First-principles data

YB6 (Pm-3m) | GGA-PBE | lattice parameter a 4.098 Å; vs measured: a = 4.102 Å (CaB6 type, single crystal, X-ray diffraction)
A15 Nb3Al (Pm-3n) | HSE | Debye temperature (Θ_D) 213 K; vs measured: Debye temperature 290 K
modified-fluorite RuO2 | r2SCAN+rVV10 | calculated energy gap 0.00 eV; vs measured: RuO2 (P42/mnm): band gap 0 eV (a metal, no gap)
zinc-blende GaP (F-43m) | r2SCAN+D4 | static dielectric constant κ 11.3; vs measured: static permittivity 11.1 (cubic)
MoSi2-type Hf2Cu | revPBE+D3 | cell volume per atom 18.1 Å³/atom; vs measured: volume 18.64 Å³/atom (diffraction)
Cs2MgSn3Se8 (P212121) | vdW-DF3-opt2 | cell volume per atom 32.7 Å³/atom; vs measured: volume 33.29 Å³/atom (293 K, diffraction)
tetragonal intermetallic ErAu2 (I4/mmm) | PBE+D3 | formation energy from the elements -0.89 eV/atom
hexagonal ytterbium silver germanide (YbAgGe) (P-62m) | SCAN | cell volume per atom 19.9 Å³/atom; vs measured: volume 19.81 Å³/atom (diffraction)
alpha-Co2SiO4 | GGA-PBE | formation energy from the elements -1.50 eV/atom; vs measured: formation enthalpy -353 kcal/mol (single crystal, 298 K)
hexagonal titanium gallium nitride (Ti2GaN) (P6_3/mmc) | DFT-LDA | formation energy from the elements -1.46 eV/atom
Ta2AlC MAX phase (P63/mmc) | BLYP | formation energy from the elements -0.48 eV/atom
Na7Co2O6 (C2/c) | vdW-DF2 | spin moment at the Co site 2.36 μB | spin moment at the O site 0.26 μB